DFT results

GGA-PBEsol gives Cu (copper) an elastic stiffness constant C44 of 94.20 GPa, a Poisson's ratio (Voigt–Reuss–Hill average) of 0.342, a speed of sound (longitudinal, polycrystalline) of 5.188 km s⁻¹, a polycrystalline transverse sound velocity of 2.542 km s⁻¹ and a Debye temperature derived from elastic moduli of 378.0 K. Measurements on it find a C44 of 75 GPa (cubic, single crystal, 298 K), a Poisson's ratio of 0.35 (annealed), a longitudinal speed of sound of 4600 m/s (293 K), a transverse speed of sound of 2325 m/s (293 K) and a Debye temperature of 343 K (compiled low-temperature limit).